DFT results

1. AlNaGe (space group P4/nmm): DFT (r2SCAN) lattice constant a 4.143 Å, lattice constant c 7.335 Å; vs experiment: a = 4.163, c = 7.415 Å (anti-PbFCl type, tetragonal, XRD)
2. InNaTe₂ (space group I4/mcm): HSE06, corrected for spin-orbit coupling computed least direct gap 1.57 eV